Simulation summary

Calculations on tetragonal TaNb5W4Al2 in I4mm, No. 107 with r2SCAN yield a volume of 16.8 Å³/atom.
Calculations on rhombohedral In3Ga4Sb3As4 in R3m, No. 160 with SevenNet-0 (machine-learned potential) yield a volume of 28.9 Å³/atom.
Calculations on monoclinic Nb2TaSiGe5 in C2, No. 5 ((001)-plane biaxial strain: -2.4%) with PET-OMat-S (machine-learned potential) yield a volume of 15.6 Å³/atom.
With r2SCAN, we obtain for orthorhombic YScGaN3 in Imm2, No. 44 (pressure: 2.5 GPa) a volume of 11.8 Å³/atom.
Measurements on SiO2 (P1) find a volume of 14.74 Å³/atom (diffraction). Calculations on triclinic silica in P1, No. 1 with HSE06 yield a volume of 17.1 Å³/atom.
Calculations on trigonal Ag3Ga2 in P-3m1, No. 164 with PET-MAD-S 1.6 (machine-learned potential) yield a volume of 18.8 Å³/atom.
With PET-OMat-S (machine-learned potential), we obtain for ZrTiV3Fe in R3m a volume of 15.1 Å³/atom.
Calculations on triclinic CsRb3Cd4O2Se4 in P1, No. 1 with PBEsol yield a volume of 27.2 Å³/atom.